We ran DFT (PBEsol) on trigonal InGa3Al2As6 (space group P3m1) and found that its mean atomic volume is 23.6 Å³ per atom.
We ran GFN1-xTB (tight binding) on monoclinic Si3C2Ge (space group Cm) (under 3 GPa) and found that its mean atomic volume is 13.8 Å³ per atom.
When orthorhombic magnesium orthostannate (Mg2SnO4) (space group Pbam) is calculated with DFT (PBE), the mean atomic volume is 11.5 Å³ per atom.
We ran DFT (PBE) on tetragonal LaScAl2O6 (space group P4/mmm) (under 5 GPa) and found that its mean atomic volume is 10.2 Å³ per atom.
When orthorhombic PdNiGe2 (space group Pmc21) (under uniaxial strain of -0.75% in the [010] direction) is calculated with DFT (PBEsol), the mean atomic volume is 14.4 Å³ per atom.
We ran DFT (PBE) on monoclinic WFeB8 (space group C2/m) and found that its mean atomic volume is 8.0 Å³ per atom.
We ran DFT (PBEsol) on orthorhombic Ti2MoN3 (space group Immm) and found that its mean atomic volume is 9.5 Å³ per atom.
When rock-salt GaN (space group Fm-3m) is calculated with SCAN, the mean atomic volume is 9.4 Å³ per atom. When GaN (P63mc) is measured, the volume is 11.52 Å³/atom (diffraction).
We ran Stillinger-Weber (force field) on tetragonal Cd2SeTe (space group P-4m2) (+2% equibiaxial strain in (001)) and found that its mean atomic volume is 31.4 Å³ per atom.
We ran DFT (PBEsol) on orthorhombic NbWO4 (space group Cmmm) and found that its mean atomic volume is 11.3 Å³ per atom.
When monoclinic Y3Sc2GaN6 (space group P2/m) is calculated with r2SCAN meta-GGA, the mean atomic volume is 13.0 Å³ per atom.
When cubic Y2ZnSe4 (space group Fd-3m) is calculated with PET-OMAD-S (machine-learned potential), the mean atomic volume is 26.1 Å³ per atom.
When monoclinic SnGeSi2O8 (space group C2) (under uniaxial strain of -1.6% in the [100] direction) is calculated with r2SCAN meta-GGA, the mean atomic volume is 14.9 Å³ per atom.
We ran PBE+D3(BJ) on orthorhombic TaMoSn2S8 (space group Pmm2) (-0.5% equibiaxial strain in (010)) and found that its mean atomic volume is 20.4 Å³ per atom.
We ran PW91 on zinc-blende aluminum phosphide (space group F-43m) and found that its mean atomic volume is 21.1 Å³ per atom.
We ran r2SCAN meta-GGA on cubic Ni2CuSn (space group F-43m) (under 1.5 GPa) and found that its mean atomic volume is 12.9 Å³ per atom. In experiments on Ni2CuSn (Fm-3m) at ambient pressure, the volume is 13.05 Å³/atom (diffraction).